DFT results

NaSnP (P63mc) by HSE06, on the structure from r2SCAN+rVV10, of the electrons alone, at long wavelengths → n<sub>HSE06</sub> 2.995, birefringence Δn calculated with HSE06 0.603
Pa<sub>2</sub>GeO<sub>6</sub> (P-1, #2) by r²SCAN → elastic shear modulus 35 GPa, Young modulus 86 GPa
Fe<sub>2</sub>B (P-62m, #189) by r²SCAN → cell volume per atom 9.2 Å³ per atom; vs measured: Fe2B (I4/mcm): volume 9.24 Å³/atom (diffraction)
KH<sub>2</sub>S<sub>3</sub> (P1, #1) by r2SCAN+rVV10 → cell volume per atom 22.0 Å³ per atom
NaBC (P6<sub>3</sub>/mmc, #194) by r²SCAN → cell volume per atom 9.4 Å³ per atom
TlBO<sub>3</sub>(100) slab (Pnma, #62) by r2SCAN+rVV10 (remark: about 0.4 eV less on a face of like energy) → VBM depth below vacuum (semi-local functional) 7.32 eV, semilocal EA 6.10 eV
NiTi11O24 (Immm), (100) surface, on: anion by r2SCAN+U → E<sub>ads</sub>(CH<sub>3</sub>) on an anion -1.75 eV
TlNi<sub>6</sub>Pr<sub>12</sub>(100) slab (Im-3, #204) by the study of adsorption in BEEF-vdW (on RPBE's structures) → BEEF-vdW ensemble spread of the H* binding energy 0.13 eV, BEEF-vdW ensemble standard deviation of the CO adsorption energy 0.22 eV, BEEF-vdW error estimate for the adsorption energy of H relative to that of CO 0.28 eV
TiMn<sub>5</sub>Ca<sub>4</sub>Sr<sub>2</sub>O<sub>18</sub> (P-3, #147), ion: H, by: interstitial, directions: 3 by a search for hops corrected in HSE06 (with a learned potential, which alone relaxed some or all structures) → 3D migration barrier of interstitial H (HSE06) 0.81 eV
Li4Ba2Cu11 (P-3m1) by r2SCAN+rVV10 → net spin moment 0.00 μB/atom
TiPtMg<sub>2</sub>Cs<sub>2</sub>Sb<sub>2</sub>O<sub>12</sub> (P312, #149) by r²SCAN → net spin moment 0.00 μB/atom
VO(AsO4) (P4/n) by r2SCAN+D4 → elastic shear modulus 44 GPa, Young modulus 101 GPa